According to AK13, an In-for-Sn substitution (In$_{Sn}$) (site 2 of 3) in PtSn$_3$S$_3$Se$_5$ (No. 156) (1 in 9) has a calculated widest gap near the Fermi level of 0.836 eV and a calculated gap between filled and empty levels of 0.000 eV.
In experiments on undoped InN (wurtzite, P63mc), the band gap is 0.69 eV (0 K). At the B3PW91 level, a Fe-for-In substitution (Fe$_{In}$) in wurtzite indium(III) nitride (No. 186) (1 in 18) shows a calculated widest gap near the Fermi level of 1.002 eV, a calculated gap between filled and empty levels of 1.002 eV, a net spin moment of the cell of 4.998 μB and a largest spin moment on one atom of 3.971 μB.
At the r2SCAN+D3(BJ) level, ZnKSb (No. 187) shows a calculated widest gap near the Fermi level of 0.925 eV and a calculated gap between filled and empty levels of 0.925 eV.
At the HSE level, Cd substituting for In in Y2ScInN4 (Pmm2) (1 in 4) (remark: doubtful: the k-mesh, or the interpolation on it, may be too coarse) shows a calculated widest gap near the Fermi level of 1.594 eV, a net spin moment of the cell of 0.000 μB and a largest spin moment on one atom of 0.000 μB.
According to evGW0@r2SCAN, a neutral S vacancy in MgCdS2 (P-4m2) (32-atom cell) has a calculated widest gap near the Fermi level of 3.628 eV and a calculated gap between filled and empty levels of 3.628 eV.
In the lab, undoped GaTaO4 (P2/c) shows a band gap of 4.61 eV (powder, diffuse reflectance). According to GGA-PBEsol, a Pt-for-Ga substitution (Pt$_{Ga}$) in wolframite-type gallium tantalate (1 in 4) (remark: doubtful: the moment doesn't fit the electron count, so bands are partly filled on this k-mesh) has a calculated widest gap near the Fermi level of 1.431 eV and a calculated gap between filled and empty levels of 0.000 eV.
At the HSE level, the neutral S vacancy (V$_{S}$) (next to 2 Mo and 1 Nb) in a sheet of Mo$_2$W$_2$NbS$_{10}$ (30-atom cell) shows a calculated widest gap near the Fermi level of 0.914 eV and a calculated gap between filled and empty levels of 0.000 eV.
In the lab, undoped ZnSnO3 (R-3) shows an optical gap of 3.7 eV (at an unstated temperature, by optical absorption). According to r2SCANh, a Cd-for-Sn substitution (Cd$_{Sn}$) in ilmenite-type zinc metastannate (No. 148) (25% Cd) has a calculated widest gap near the Fermi level of 1.807 eV, a calculated gap between filled and empty levels of 0.899 eV, a net spin moment of the cell of 2 μB and a largest spin moment on one atom of 0.301 μB.
At the sX-LDA level, Sn$_2$BaO$_3$ (No. 29) shows a calculated widest gap near the Fermi level of 1.661 eV and a calculated gap between filled and empty levels of 1.661 eV.
According to HSE, a F-for-O substitution (F$_{O}$) (site 1 of 3) in NaH$_3$N$_2$C$_2$O$_3$ (No. 11) (1 in 12) has a calculated widest gap near the Fermi level of 2.313 eV, a calculated gap between filled and empty levels of 2.313 eV, a net spin moment of the cell of 1 μB and a largest spin moment on one atom of 0.339 μB.
In experiments on BaTiO3 (P4mm), the band gap is 3.3 eV (n-type). According to HSE, an Ir-for-Ti substitution (Ir$_{Ti}$) in orthorhombic perovskite barium titanium oxide (1 in 6) (remark: doubtful) has a calculated widest gap near the Fermi level of 1.492 eV.
At the GGA-PBEsol level, a neutral Cu-on-P antisite (Cu$_{P}$) in ZnCuP$_2$O$_7$ (No. 5) (33-atom cell) shows a calculated widest gap near the Fermi level of 2.883 eV and a calculated gap between filled and empty levels of 0.000 eV.
According to r2SCAN+rVV10, ZnCd$_5$S$_3$Se$_3$ (No. 8) has a calculated widest gap near the Fermi level of 1.262 eV and a calculated gap between filled and empty levels of 1.262 eV.
At the DD-RSH-CAM level, Pb substituting for Sn in Mg2Sn2PAs3 (C2) (1 in 8) shows a calculated widest gap near the Fermi level of 1.304 eV and a calculated gap between filled and empty levels of 1.304 eV.
As measured, undoped ZnTiO3 (R-3) has a band gap of 3.1 eV. At the r²SCAN level, In substituting for Ti in LiNbO3-type ZnTiO3 (R3c) (1 in 14) shows a calculated widest gap near the Fermi level of 3.315 eV and a calculated gap between filled and empty levels of 0.000 eV.
According to HSE, a neutral Sn vacancy in SnSi6 (C2/m) (42-atom cell) has a calculated widest gap near the Fermi level of 0.326 eV, a calculated gap between filled and empty levels of 0.326 eV, a net spin moment of the cell of 2 μB and a largest spin moment on one atom of 0.288 μB.
Measurements on undoped Mg3V2O8 (Cmce) find an optical gap of 3.85 eV (fundamental absorption boundary, optical absorption). According to HSE, a Pt-for-vanadium substitution (Pt$_{V}$) in magnesium orthovanadate (Mg$_3$V$_2$O$_8$) (No. 64) (1 in 4) has a calculated widest gap near the Fermi level of 2.595 eV, a calculated gap between filled and empty levels of 2.595 eV, a net spin moment of the cell of 1 μB and a largest spin moment on one atom of 0.408 μB.
At the r2SCAN+rVV10 level, the neutral S vacancy (Vac$_{S}$) (next to 2 Mo and 1 V) in a sheet of NbMoVS$_6$ (27-atom cell) shows a calculated widest gap near the Fermi level of 0.287 eV and a calculated gap between filled and empty levels of 0.000 eV.
At the DFT-LDA level, Y$_2$C$_3$N$_6$ (No. 12) shows a calculated widest gap near the Fermi level of 2.299 eV and a calculated gap between filled and empty levels of 2.299 eV.
At the HSE level, a neutral N-on-C antisite in NaHCN2 (Pbcm) (40-atom cell) shows a calculated widest gap near the Fermi level of 2.873 eV, a calculated gap between filled and empty levels of 2.873 eV, a net spin moment of the cell of 1 μB and a largest spin moment on one atom of 0.271 μB.
At the HSE level, a Se-for-Te substitution (Se$_{Te}$) (next to 2 Bi, 3 K and 1 Sc) in BiScK$_2$Te$_4$ (No. 10) (1 in 16) shows a calculated widest gap near the Fermi level of 2.087 eV and a calculated gap between filled and empty levels of 2.087 eV.
As measured, undoped Sr2SnO4 (Cmce) has an optical gap of 4.6 eV (roughly, at an unstated temperature, by optical absorption). According to GGA-PBEsol, a W-for-Sr substitution (W$_{Sr}$) in strontium orthostannate (Sr$_2$SnO$_4$) (No. 64) (1 in 8) has a calculated widest gap near the Fermi level of 1.120 eV and a calculated gap between filled and empty levels of 1.120 eV.
According to HSE, a neutral Al-on-Ga antisite (Al$_{Ga}$) (site 1 of 3) in Al$_4$Ga$_3$P$_2$As$_5$ (No. 160) (56-atom cell) has a calculated widest gap near the Fermi level of 1.727 eV and a calculated gap between filled and empty levels of 1.727 eV.
At the GGA-PBEsol level, FrKCl2 (R-3m) shows a calculated widest gap near the Fermi level of 4.509 eV and a calculated gap between filled and empty levels of 4.509 eV.
When undoped La2O3 (P-3m1) is measured, the band gap is 5.4 eV. At the HSE level, a H-for-O substitution (H$_{O}$) (4-fold site) in A-type lanthanum(III) oxide (1 in 27) shows a calculated widest gap near the Fermi level of 4.762 eV and a largest spin moment on one atom of 0.043 μB.
At the GW (G0W0@r2SCAN) level, a neutral Sn-on-Pt antisite (Sn$_{Pt}$) (next to 3 S and 3 Se) in Pt$_3$SnS$_3$Se$_5$ (No. 6) (24-atom cell) shows a calculated widest gap near the Fermi level of 0.952 eV and a calculated gap between filled and empty levels of 0.952 eV.
At the HSEsol level, a Sn-for-Sb substitution (Sn$_{Sb}$) in Al$_4$As$_3$Sb (No. 24) (1 in 4) shows a calculated widest gap near the Fermi level of 0.872 eV, a calculated gap between filled and empty levels of 0.000 eV and a largest spin moment on one atom of 0.200 μB.
According to r2SCAN+D3(BJ)-ATM, a Bi-for-Se substitution (Bi$_{Se}$) in Ga$_4$CdSb$_4$Se (No. 8) (1 in 4) has a calculated widest gap near the Fermi level of 0.389 eV and a calculated gap between filled and empty levels of 0.000 eV.
At the HSE level, the neutral Os vacancy (V$_{Os}$) in OsSbTe (No. 14) (36-atom cell) shows a calculated widest gap near the Fermi level of 0.398 eV and a calculated gap between filled and empty levels of 0.000 eV.
At the TPSSh level, a neutral As-on-Ga antisite (As$_{Ga}$) (site 2 of 2) in Al$_3$Ga$_4$As$_7$ (No. 1) (42-atom cell) shows a calculated widest gap near the Fermi level of 1.140 eV and a calculated gap between filled and empty levels of 1.140 eV.
According to GGA-PBEsol, a Sb-for-Se substitution (Sb$_{Se}$) in a sheet of MoSSe (1 in 12) has a calculated widest gap near the Fermi level of 1.185 eV and a calculated gap between filled and empty levels of 0.066 eV.
In the lab, undoped YInO3 (P63cm) shows a band gap of 3.8 eV (powder, diffuse reflectance edge). According to WC, a Ge-for-O substitution (Ge$_{O}$) (site 3 of 4) in yttrium indium oxide (YInO$_3$) (No. 185) (1 in 18) has a calculated widest gap near the Fermi level of 1.080 eV and a calculated gap between filled and empty levels of 0.210 eV.